First-principles data

hcp Zr, sheared by +1.5% between the [11-20] and [0001] axes / r2SCAN / mean distance to the nearest neighbour: 3.170 Å / shortest distance from Zr to its first shell of neighbours: 3.170 Å / longest distance from Zr to its first shell of neighbours: 3.241 Å
chalcopyrite MgSiN2 / r2SCAN50 / theoretical band gap: 7.69 eV [measured: MgSiN2 (wurtzite-type superstructure, orthorhombic, Pna21): band gap = 5.6 eV (powder, X-ray absorption and emission spectroscopy)]
LuScSe2O6F2 (Pm) / DSH / theoretical band gap: 7.11 eV
TaNb3P4O4 (Cm) / r2SCAN+D3(BJ) / density of states within about 0.4 eV of the Fermi level: 0.254 states/eV per atom
Cs2WO2S2 (C2/c), (001) plane strained biaxially by -2.25% / PBEsol / lowest optical phonon at the zone centre (negative if imaginary): 23.08 cm⁻¹ / mean electronic relative permittivity: 3.424 / long-wavelength refractive index (mean over directions): 1.851
BiSc3In2N6 (P3m1) / r2SCAN / formation energy: -0.91 eV/atom
Ti3SnO8 (P-43m), using the Zr3SnO8 cell parameters / PBEsol (remark: without LO-TO splitting) / highest zone-center phonon: 647 cm-1
HgGaSSe (R3m) / rev-vdW-DF2 (remark: doubtful: it includes the strain energy of another functional's geometry) / formation energy: -0.17 eV/atom